formula  symmetry  system  method  remark  result  lab value
trigonal ZrV2N3  P-3m1  -  optB88-vdW  -  electronic DOS in a window of about ±0.2 eV centered on the Fermi energy 0.753 states/eV per atom  -
wurtzite ZnSe  P63mc  -  DFT-LDA  -  atomic volume 22 Å³ per atom  volume = 22.39 Å³/atom (diffraction)
hexagonal GeC  P63/mmc  -  GFN1-xTB (tight binding)  doubtful: it relaxed to a cell whose proportions differ from the given one's by over 8%  atomic volume 19 Å³ per atom  -
gray As  R-3m  -  GGA-PBE  -  atomic volume 23 Å³ per atom  volume = 21.30 Å³/atom (4 K, diffraction)
Bi2GaSbTe6  -  two-dimensional crystal  HSE  -  calculated minimum vertical band gap 1.072 eV  -
orthorhombic SbB3N4  Pmm2  -  GFN1-xTB (tight binding)  -  lowest zone-center optical phonon frequency (negative if imaginary) -126.6 cm^-1  -
rock-salt BaS  Fm-3m  -  HSEsol  -  calculated VBM–CBM gap 3.0 eV  band gap = 3.78 eV
monoclinic Co2PdNiGe4  Pm  -  PET-MAD-S 1.6 (machine-learned potential)  -  atomic volume 14 Å³ per atom  -
Nb3WO8  P2/m  at 5 GPa  MACE-MPA-0 (machine-learned potential)  -  atomic volume 12 Å³ per atom  -
O'3-NaNiO2  C2/m  -  r²SCAN  -  min. O–1NN distance 1.900 angstrom; maximum first-shell O–neighbour separation r_max 1.900 angstrom  -
Sn2SO3  R-3m  -  MACE-MPA-0 (machine-learned potential)  without LO-TO splitting  top zone-centre optical mode 489 cm^-1  -
cubic KHgCl3  Pm-3m  pressurized to 2 GPa  RPBE  -  electronic DOS in a window of about ±0.2 eV centered on the Fermi energy 0.024 states/eV per atom  -
BiSbS3  -  sheet, -0.75% uniaxial strain in its plane, at right angles to a shortest lattice vector  GGA-PBE  -  strain-induced change in total energy 0.346 meV/atom; uniaxial stress (tension positive) -0.527 N/m  -
monoclinic Si9C  Cm  -  PET-OMAD-S (machine-learned potential)  -  formation energy per atom 0.1 eV per atom  -
monoclinic LiSb3O8  P21/c  pressurized to 3 GPa  PET-OMat-S (machine-learned potential)  -  atomic volume 12 Å³ per atom  LiSb3O8 (P21/c) at ambient pressure: volume = 11.20 Å³/atom (diffraction)
orthorhombic ZrGeTe4  Cmc21  -  r2SCAN+D3(BJ)  -  atomic volume 30 Å³ per atom  volume = 29.04 Å³/atom (150 K, diffraction)
hexagonal SiP2O7  P63/m  biaxially strained by +1% in the (0001) plane  GGA-PBEsol  -  unit-cell parameter a 4.786 angstrom; unit-cell edge length c 12.02 angstrom; ρ 2.813 g/cm3; average nearest-neighbour interatomic distance 1.551 angstrom; min. O–1NN distance 1.521 angstrom; maximum first-shell O–neighbour separation r_max 1.569 angstrom  unstrained SiP2O7 (AIII, monoclinic, P21/c): density = 3.046 g/cm³ (single crystal, X-ray density, X-ray diffraction)
tetragonal K2PdBr4  P4/mmm  -  r²SCAN  -  calculated minimum vertical band gap 1.433 eV  optical gap = 1.82 eV (single crystal, 8 K, optical absorption)
hexagonal CsBa2PI2  P-6m2  -  SevenNet-l3i5 (machine-learned potential)  -  formation energy per atom -1.5 eV per atom  -
trigonal TiO2  P3121  uniaxial [11-20] strain of +0.5%  PBE0  -  calculated VBM–CBM gap 5.8 eV  unstrained TiO2 (anatase, I41/amd): band gap = 3.28 eV (commercial powder, 9 m2/g)
orthorhombic CaMgAsI  Pmm2  -  PET-OMat-S+D3(BJ) (machine-learned potential)  -  lowest zone-center optical phonon frequency (negative if imaginary) 23.74 cm^-1  -
cubic Zr4Co4Sb3P  P-43m  -  GGA-PBE  doubtful  ⟨ε∞⟩ 18.67; orientationally averaged refractive index in the long-wavelength limit 4.321  -
monoclinic RhNi2Al6  C2/m  pressurized to 15 GPa  TPSS  doubtful  electronic DOS in a window of about ±0.2 eV centered on the Fermi energy 0.372 states/eV per atom  -
orthorhombic Ge3Si3N8  Imm2  -  r²SCAN  -  ⟨ε∞⟩ 5.704; orientationally averaged refractive index in the long-wavelength limit 2.388  -
rocksalt PbSe  -  biaxially strained by -0.5% in the (111) plane  GFN1-xTB (tight binding)  -  strain-induced change in total energy 0.348 meV/atom; mean in-plane normal stress in the tension-positive convention -0.445 GPa  -
tetragonal Cd2SSe  P-4m2  biaxially strained by -1.5% in the (001) plane  r²SCAN  -  atomic volume 27 Å³ per atom  -
monoclinic Al5PAs2Sb2  Cm  +2.4% axial strain along [001] at fixed cross-section  GGA-PBE  doubtful  hole conductivity effective mass (directional harmonic mean) 0.340 mₑ  -
AlIn3O6  Cm  -  GGA-PBEsol  -  formation energy per atom -1.9 eV per atom  -
Co  Fm-3m  -  r²SCAN  -  bulk modulus 210 GPa  bulk modulus = 182 GPa (300 K)
Ti3MoSi3Ge  Pmm2  +2.4% biaxial strain in the (100) plane, other dimensions held  r²SCAN  -  electronic DOS in a window of about ±0.2 eV centered on the Fermi energy 0.535 states/eV per atom; strain-induced change in total energy 16.04 meV/atom; mean in-plane normal stress in the tension-positive convention 6.931 GPa  -
CdMnS2  Cm  -1.2% uniaxial strain along [100]  PET-OMat-S (machine-learned potential)  -  atomic volume 24 Å³ per atom  -
monoclinic ZrO2  P21/c  biaxially strained by -0.8% in the (010) plane  rev-vdW-DF2  doubtful  electron effective mass 1.31 mₑ  -